Computed values

Compound & Space group & Case & observed & Method & Remark & Result \\
\hline
La2AlNiO6 & P4/mmm & - & - & MACE-MPA-0 (machine-learned potential) & - & shear modulus (Hill average) 101.8 GPa; Young's modulus (Hill average) 257.5 GPa; elastic constant C11 309.9 GPa; elastic constant C12 121.5 GPa; elastic constant C13 128.0 GPa; elastic constant C33 270.3 GPa \\
Al2Cu & I4/mmm & - & Al2Cu (I4/mcm): volume = 14.96 Å³/atom (diffraction) & EAM (force field) & - & volume 13.4 Å³/atom \\
Zn6S5Se & P3m1 & - & - & DFT (r2SCAN) & - & theoretical smallest direct gap 2.254 eV \\
hexagonal SrMg3 & P63/mmc & - & - & MACE-MPA-0 (machine-learned potential) & - & volume 29.9 Å³/atom \\
InN & - & biaxial ε∥ = -1.2%, (0001) plane & InN (F-43m): highest zone-centre phonon = 457 cm⁻¹ (film, Raman scattering) & PET-OMat-S (machine-learned potential) & without LO-TO splitting & highest zone-center phonon 547 cm-1 \\
trigonal CdHgZn2S4 & P3m1 & biaxial ε∥ = -1%, (0001) plane & - & DFT (PBE) & without LO-TO splitting & highest zone-center phonon 323 cm-1 \\
D022 NbAl3 & I4/mmm & - & - & DFT (PBE) & - & volume 16.0 Å³/atom \\
CdTe & - & biaxial ε∥ = -1%, (110) plane & unstrained CdTe (cubic, F-43m): density = 5.87 g/cm³ (300 K) & DFT (PBEsol) & - & density 5.885 g/cm³; mean distance to the nearest neighbour 2.799 Å; shortest distance from Cd to its first shell of neighbours 2.799 Å; longest distance from Cd to its first shell of neighbours 2.805 Å; strain normal to the (110) plane 0.966 % \\